Ni2Pd2GeSi3 in Pm
functional: AM05
formation energy: -0.50 eV per atom

AlN in F-43m, +1% equibiaxial strain in (111)
functional: DFT-PBEsol
energy relative to the unstrained cell: 3.073 meV/atom
mean in-plane stress, positive in tension: 4.757 GPa

ZnSe in P4/nmm
functional: r2SCAN+D3(BJ)
remark: without LO-TO splitting
highest zone-center phonon frequency: 246 cm⁻¹
expt.: ZnSe (zinc blende, F-43m): highest zone-centre phonon = 205 cm⁻¹ (powder, 300 K, Raman scattering)

Mn4Cu4PAs3 in Amm2, -1% equibiaxial strain in (001)
functional: DFT-PBEsol
remark: not the ground state
volume: 12.8 Å³ per atom

tetragonal TiPbO3
functional: MACE-MPA-0 (machine-learned potential)
volume: 14.4 Å³ per atom
expt.: volume = 12.63 Å³/atom (diffraction)

Ni2IrSi6 in Immm, with the lattice vectors of CoNi2Si6
functional: DFT-PBE
computed band gap: 0.00 eV

Fe2AlB2 in Cmmm, +1% biaxial strain in the (100) plane, other dimensions held
functional: DFT-PBE
density of states within about 0.2 eV of the Fermi level: 0.367 states/eV per atom
spin polarisation near the Fermi level: -4.92 %
largest spin moment on one atom: 1.397 μB
energy relative to the unstrained cell: 2.543 meV/atom
mean in-plane stress, positive in tension: 4.542 GPa
expt.: unstrained Fe2AlB2 (orthorhombic Fe2AlB2 type, Cmmm): ordered moment = 1.4 μB (for Fe, neutron powder diffraction)

WBaSb2 in I4/mmm, with the lattice vectors of BaCrSb2
functional: DFT-PBE
computed band gap: 0.00 eV